DFT results

NiTiAs (P63/mmc), fixed HfNiAs cell
functional: GGA-PBEsol
mean nearest-neighbour distance: 2.435 Å
average nearest-neighbor distance at the 12-coordinate Ti site: 2.854 Å

ZnCuAgSiTe4 (I-4)
functional: GGA-PBEsol
elastic constant C44: 28.93 GPa
VRH Poisson's ratio: 0.329
polycrystalline longitudinal elastic wave velocity v_l: 3.756 km s⁻¹
speed of sound (shear waves, polycrystal): 1.896 km s⁻¹
Debye temperature (elastic): 209.8 K

KIrSe2 (R-3m)
functional: DD-r2SCANH
theoretical band gap: 1.81 eV

ZnPbCd2STe3 (Amm2)
functional: DFT-LDA
remark: without LO-TO splitting
highest-frequency Γ mode without LO–TO splitting: 220 1/cm

zirconium dialuminide (ZrAl2) (P6/mmm), -3% uniaxial strain parallel to [1-100]
functional: HSE06 hybrid DFT
near-Fermi-level density of states (DOS, window half-width ≈ 0.2 eV): 0.266 states/eV per atom
average Fermi velocity: 8.807 10⁵ m/s
uniaxial stress (+ tensile, − compressive): -4.127 GPa

HfTi3Ga2N2 (P3m1)
functional: r2SCAN meta-GGA
heat of formation: -1.28 eV atom⁻¹

Zr3MgN (Pm-3m)
functional: GGA-PBEsol
near-Fermi-level density of states (DOS, window half-width ≈ 0.2 eV): 0.472 states/eV per atom
G_H: 74.85 GPa
Young's modulus E in the Hill approximation: 189.7 GPa
elastic constant C11: 241.6 GPa
elastic constant C12: 83.21 GPa
elastic constant C44: 72.10 GPa

VGaNaO4 (I-4)
functional: GGA-PBEsol
speed of sound (shear waves, polycrystal): 2.199 km s⁻¹
Debye temperature (elastic): 297.3 K

molybdenum trioxide (MoO3) (P63)
functional: HSE06 hybrid DFT
theoretical band gap: 3.73 eV
measured: MoO3 (Pnma): optical gap = 3.1 eV (commercial sample, approximate, optical absorption edge)

PdNiSi2 (Pmm2)
functional: PET-OMat-S (machine-learned potential)
heat of formation: -0.43 eV atom⁻¹

AlBN2 (P3m1), at 10 GPa
functional: DD-r2SCANH
theoretical band gap: 6.36 eV

silicon (Si) (Ia-3), biaxially strained by -1% in the (111) plane
functional: PET-MAD-S 1.6 (machine-learned potential)
elastic strain energy: 2.142 meV per atom
average in-plane stress (tensile positive): -1.944 GPa

Sc4PAsBi2 (P2/m), pressure: 1.5 GPa
functional: HSE06 hybrid DFT
cell volume per atom: 22.5 Å³ per atom

tellurium (Te) (P3121), -1% uniaxial strain parallel to [0001]
functional: PBEsol+D3
remark: doubtful: it relaxed to a cell whose proportions differ from the given one's by over 8%
lowest optical phonon frequency at Γ (imaginary shown as negative): 83.63 1/cm

SrGeSO6 (P312)
functional: GGA-PBEsol
cell volume per atom: 11.7 Å³ per atom

pentacopper silicide (Cu5Si) (R32), fixed Cu5Ge cell
functional: mBEEF
near-Fermi-level density of states (DOS, window half-width ≈ 0.2 eV): 0.285 states/eV per atom

aluminum vanadate (AlVO4) (P2/c), pressure: 3 GPa
functional: GGA-PBEsol
remark: without LO-TO splitting
highest-frequency Γ mode without LO–TO splitting: 848 1/cm

InSc2N3 (Pmmm)
functional: DFT-LDA
theoretical band gap: 0.60 eV

10H-zinc sulfide, biaxially strained by +0.75% in the (11-20) plane
functional: MACE-MPA-0 (machine-learned potential)
cell volume per atom: 20.4 Å³ per atom
measured: unstrained ZnS (10-layer polytype, P63mc): volume = 19.76 Å³/atom (diffraction)

Ag7P (Fm-3m)
functional: MS2
remark: doubtful
near-Fermi-level density of states (DOS, window half-width ≈ 0.2 eV): 0.288 states/eV per atom

NaAuZn2Sn (I4mm), on the lattice of SrAuZn2Sn
functional: HSE06 hybrid DFT
near-Fermi-level density of states (DOS, window half-width ≈ 0.2 eV): 0.338 states/eV per atom

Ta4SrBaO12 (P2/m)
functional: GGA-PBEsol
static dielectric constant ε_0: 42.3

TlK2AsCl6 (R3), (11-20) biaxial strain, ε_∥ = +1.6%, ε_⊥ = 0
functional: GGA-PBEsol
remark: without LO-TO splitting
highest-frequency Γ mode without LO–TO splitting: 249 1/cm

Ag3SnF7 (Cm), at 8 GPa
functional: AM05
theoretical minimum vertical band gap: 0.576 eV

Cu2AgTi (Fm-3m)
functional: DFT-LDA
heat of formation: -0.02 eV atom⁻¹

mercury peroxide (HgO2) (Pa-3), pressure: 15 GPa
functional: HSE06 hybrid DFT
theoretical band gap: 1.19 eV

AgNCO (Cmcm), biaxially strained by +2% in the (100) plane
functional: r2SCAN+D3(BJ)
cell volume per atom: 14.5 Å³ per atom

AgScSe2 (P3m1)
functional: r2SCAN meta-GGA
heat of formation: -1.27 eV atom⁻¹

silver tetracyanoborate (AgBC4N4) (P-43m)
functional: GGA-PBEsol
remark: without LO-TO splitting
highest-frequency Γ mode without LO–TO splitting: 2269 1/cm

Co2MnMg (P4/mmm), biaxially strained by -0.75% in the (001) plane
functional: HSE03
remark: doubtful: it relaxed to a cell whose proportions differ from the given one's by over 8%
cell volume per atom: 15.3 Å³ per atom

chalcopyrite zinc germanium arsenide, biaxially strained by +1.2% in the (110) plane
functional: HSE06 hybrid DFT
cell volume per atom: 23.2 Å³ per atom
measured: unstrained ZnGeAs2 (I-42d): volume = 22.40 Å³/atom (diffraction)

PbCa2Br6 (C2/m)
functional: rVV10
remark: doubtful
hole effective mass (harmonic mean over directions): 1.395 m_e